First-principles data

[DFT-PBEsol] SnGaF5 (space group C2/c): lattice constant a = 8.404 Å, lattice constant b = 6.906 Å, unit cell dimension c = 7.564 Å
[DFT-r2SCAN] LN-type zinc metatitanate, sodium dopant on a zinc site (NaZn), 1 out of 8: lattice constant a = 5.102 Å, unit cell dimension c = 13.75 Å, mean dopant–neighbour distance over the 6 closest atoms = 2.273 Å, ΔV_atom/V_atom = 0.787 %
[DFT-PBEsol] Fe7Co (space group P-6m2): lattice constant a = 2.428 Å, unit cell dimension c = 15.39 Å, ρ = 9.507 g/cc, nearest-neighbor distance averaged over all atoms = 2.373 Å, min. internuclear distance = 2.361 Å
[r²SCAN+rVV10] GeI2 (germanium(II) iodide) (space group R-3m): lattice constant a = 4.222 Å, unit cell dimension c = 62.15 Å
[rev-vdW-DF2] WMoSeTe3 (space group P-6m2), Nb substituting for W (next to 6 Te), 1 in 6: lattice constant a = 3.483 Å, unit cell dimension c = 27.66 Å, mean dopant–neighbour distance over the 6 closest atoms = 2.764 Å, ΔV_atom/V_atom = 0.375 %
[DFT-r2SCAN] TiTaNbMo6 (space group Fmm2), zirconium dopant on a niobium site (ZrNb), 1 out of 4: lattice constant a = 4.596 Å, lattice constant b = 13.34 Å, unit cell dimension c = 9.525 Å, mean dopant–neighbour distance over the 8 closest atoms = 2.805 Å, ΔV_atom/V_atom = 0.606 %
[DFT-r2SCAN] Cs5CuBi2 (space group R-3m): lattice constant a = 6.564 Å, unit cell dimension c = 30.15 Å, ρ = 5.075 g/cc, nearest-neighbor distance averaged over all atoms = 3.415 Å, min. internuclear distance = 2.567 Å
[DFT-HSE06] Li4Ca2MgSi2N6 (space group C2/m), platinum dopant on a lithium site (PtLi), 1 out of 12: lattice constant a = 5.992 Å, lattice constant b = 9.787 Å, unit cell dimension c = 5.685 Å, mean dopant–neighbour distance over the 7 closest atoms = 2.416 Å, ΔV_atom/V_atom = 3.874 %
[DFT-r2SCAN] KTe3O6F (space group R-3): lattice constant a = 9.461 Å, unit cell dimension c = 14.12 Å; vs measured: a = 9.486, c = 13.774 Å (diffraction)
[DFT-r2SCAN] YZnPS, sheet: lattice constant a = 4.022 Å, thickness between the outermost atoms = 9.501 Å
[DFT-r2SCAN] AgInTe2 (silver indium ditelluride) (space group I-42d), tantalum dopant on a silver site (TaAg), 12.5% Ta-doped: lattice constant a = 6.546 Å, unit cell dimension c = 12.90 Å, mean dopant–neighbour distance over the 4 closest atoms = 2.676 Å, ΔV_atom/V_atom = 1.492 %
[DFT-r2SCAN] BaLaFeO4 (space group I4mm): lattice constant a = 3.909 Å, unit cell dimension c = 13.49 Å
[DFT-r2SCAN] CaMg4Pd2 (space group P42/mnm), tin dopant on a magnesium site (SnMg), 1 out of 16: lattice constant a = 8.131 Å, unit cell dimension c = 4.451 Å, mean dopant–neighbour distance over the 9 closest atoms = 2.926 Å, ΔV_atom/V_atom = 0.000 %
[DFT-r2SCAN] Pb3CdSSe3, sheet: lattice constant a = 4.203 Å, lattice constant b = 8.451 Å, thickness between the outermost atoms = 3.261 Å
[DFT-PBEsol] NiAg2CuO4 (space group P2/m), platinum dopant on a nickel site (PtNi), 1 out of 4: lattice constant a = 5.281 Å, lattice constant b = 2.916 Å, unit cell dimension c = 6.302 Å, mean dopant–neighbour distance over the 6 closest atoms = 1.999 Å, ΔV_atom/V_atom = 2.769 %
[DFT-r2SCAN] Ag2HgSnSe2Te2 (space group Fmm2), gallium dopant on a tin site (GaSn), 1 out of 4: lattice constant a = 8.568 Å, lattice constant b = 8.958 Å, unit cell dimension c = 12.71 Å, mean dopant–neighbour distance over the 4 closest atoms = 2.537 Å, ΔV_atom/V_atom = -1.831 %
[DFT-r2SCAN] Ni3CuSn3 (space group Cm): lattice constant a = 12.10 Å, lattice constant b = 4.075 Å, unit cell dimension c = 4.934 Å, ρ = 8.668 g/cc, nearest-neighbor distance averaged over all atoms = 2.476 Å, angle β between the conventional lattice vectors a and c = 110.2 °
[DFT-r2SCAN] chalcopyrite silver gallium ditelluride: lattice constant a = 6.368 Å, unit cell dimension c = 12.12 Å; vs measured: a = 6.283, c = 11.94 Å (chalcopyrite)
[DFT-r2SCAN] 2H-AuAlO2 (space group P63/mmc): lattice constant a = 2.899 Å, unit cell dimension c = 12.23 Å, ρ = 9.549 g/cc, nearest-neighbor distance averaged over all atoms = 1.969 Å, average distance d_avg from Au to the 2 nearest atoms = 2.115 Å
[DFT-r2SCAN] rock-salt indium(III) phosphide, zirconium dopant on an indium site (ZrIn), 1 out of 16: lattice constant a = 5.494 Å, mean dopant–neighbour distance over the 6 closest atoms = 2.700 Å, ΔV_atom/V_atom = 0.017 %
[DFT-r2SCAN] LiNbOsSn (space group F-43m): lattice constant a = 6.330 Å
[DFT-r2SCAN] In5GaP4Sb2 (space group Pm), aluminum dopant on an indium site (AlIn) (site 1 of 5), 1 out of 10: lattice constant a = 7.374 Å, lattice constant b = 4.249 Å, unit cell dimension c = 10.41 Å, mean dopant–neighbour distance over the 4 closest atoms = 2.443 Å, ΔV_atom/V_atom = -1.911 %
[DFT-r2SCAN] CdZn5Te6 (space group Cm): lattice constant a = 22.72 Å, lattice constant b = 4.357 Å, unit cell dimension c = 7.183 Å, ρ = 5.628 g/cc, nearest-neighbor distance averaged over all atoms = 2.658 Å, angle β between the conventional lattice vectors a and c = 90.05 °
[DFT-r2SCAN] LaC8 (space group P6/mmm): lattice constant a = 4.983 Å, unit cell dimension c = 4.732 Å, ρ = 3.835 g/cc, nearest-neighbor distance averaged over all atoms = 1.580 Å, min. internuclear distance = 1.431 Å